CuAu-type copper indium sulfide, +1.6% biaxial strain in the (001) plane / hybrid DFT (HSE06) / volume 21.7 Å^3/atom; vs expt.: unstrained CuInS2 (I-42d): volume 21.20 Å³/atom (diffraction)
K4IrS4 (C2/m) / DFT-PBEsol (remark: not the ground state) / volume 28.0 Å^3/atom
C4OZr5 (R-3m) / SevenNet-l3i5 (machine-learned potential) / volume 13.1 Å^3/atom
ordered Hf0.5Zr0.5S1.5Se0.5 (Cm) / r2SCAN+D3(BJ) / volume 23.2 Å^3/atom
TiCo2Al5 (I4/mmm) / HSE12 / volume 13.4 Å^3/atom
Ag3BGa2O12Zn6 (I222) / SOGGA11 / volume 12.3 Å^3/atom
Ru3Ge (Pm-3m) / HISS / volume 14.1 Å^3/atom
Ba2CN2H2 (P-3m1) / DFT (r2SCAN) / volume 20.6 Å^3/atom
Ag8In (I4/mmm) / r2SCAN+rVV10 / volume 17.4 Å^3/atom
ordered Sn0.25Ge0.5Si0.25C (Ama2) / hybrid DFT (HSE06) / volume 12.4 Å^3/atom
ordered In0.5Al1.5NAs (Cm), at 6 GPa / DFT (r2SCAN) / volume 16.1 Å^3/atom
ZrSn2PtS8 (P3m1) / r2SCAN+rVV10 / volume 21.8 Å^3/atom